Calculations on a sheet of Bi3SbTe6 (space group Cm) (1L) with PBE+D4 (remark: doubtful) yield an ionization energy of 5.31 eV.
Calculations on a sheet of alpha-germanium selenide (space group Pnma) (3L) with HSE06@PBE yield an ionization energy of 4.82 eV. Experimentally, GeSe (orthorhombic layered, Pnma) has an ionisation energy of 5.48 eV (XPS).
With DFT-PBE, we obtain for the (0001) surface of hexagonal diamond silicon (15.9 Å layer with hydrogen surface passivation) an ionization energy of 4.52 eV.
Calculations on the (010) surface of AlCu3In2O6 (space group C2/m) (4.8 Å thick film) with DFT (LDA) yield an ionization energy of 4.71 eV.
Calculations on the (11-20) surface of hexagonal lanthanum oxysulfide (8.0 Å thick film) with PBE+D3(BJ) yield an ionization energy of 4.19 eV.
With DFT-PBE, we obtain for the (010) surface of Ge2Si3Sn (space group Imm2) (8.1 Å layer with hydrogen surface passivation) an ionization energy of 4.21 eV.
With WC, we obtain for the (11-20) surface of ordered In0.5Ga0.5P0.5As0.5 (space group R3m) (4.0 Å thick film) an ionization energy of 5.28 eV.
Calculations on the (010) surface of GeN2OSi (space group Cc) (5.7 Å thick film) with DFT-PBE yield an ionization energy of 6.36 eV.
With DFT-PBE, we obtain for the (11-20) surface of CGe2Sn3 (space group P3m1) (4.1 Å thick film) an ionization energy of 4.49 eV.
With r2SCAN+D3(BJ)-ATM, we obtain for the (010) surface of NbO5V (space group Cm) (5.5 Å thick film) an ionization energy of 6.88 eV.
Calculations on the (010) surface of orthorhombic magnesium germanium nitride (space group Pna2_1) (10.0 Å thick film) with DFT (LDA) yield an ionization energy of 5.79 eV.
Calculations on the (001) surface of beta-NOTa (7.7 Å thick film) with vdW-DF-C09 yield an ionization energy of 6.75 eV.
With DFT-PBEsol, we obtain for the (100) surface of HgZn2SeTe2 (space group Imm2) (8.6 Å film) an ionization energy of 5.20 eV.
With PBEsol+D3(BJ), we obtain for the (10-11) surface of Ge2Sn (space group P-3m1) (3.4 Å layer with hydrogen surface passivation) an ionization energy of 4.81 eV.
With DFT-PBEsol, we obtain for a sheet of ordered Hf0.5Zr0.5S2 (space group C2/m) (1L) an ionization energy of 6.63 eV.
Calculations on the (110) surface of CoMoSi (space group F-43m) (7.8 Å thick film) with RPBE yield an ionization energy of 4.39 eV.
Calculations on the (010) surface of AlGa2P3 (space group Imm2) (11.7 Å thick film) with DFT (LDA) yield an ionization energy of 5.63 eV.
Calculations on the (11-20) surface of InGaZnO4 (space group R3m) (6.6 Å film) with DFT-PBEsol yield an ionization energy of 6.38 eV.
Calculations on the (0001) surface of α-quartz germanium dioxide (space group P3_221) (5.7 Å thick film) with PBE0@PBE yield an ionization energy of 9.86 eV.
Calculations on a (110) film of cadmium germanium arsenide (CdGeAs2) (≈8-Å-thick layer with the outermost As substituted by Bi, indices in the ordered crystal's lattice basis) with revPBE yield an ionization energy of 4.29 eV.
Calculations on the (11-20) surface of ordered In0.5Ga0.5Sb0.5As0.5 (space group P3m1) (6.4 Å thick film) with DFT (LDA) yield an ionization energy of 5.04 eV.
Calculations on a sheet of SSeW (space group P-3m1) (4L) with vdW-DF-cx yield an ionization energy of 4.58 eV.
With DFT-PBEsol, we obtain for the (11-20) surface of ordered AgTa0.5Nb0.5O3 (space group R-3) (8.2 Å thick film) an ionization energy of 6.02 eV.
With DFT-PBE, we obtain for the (100) surface of AlGa2NP2 (space group Imm2) (5.5 Å thick film) an ionization energy of 5.06 eV.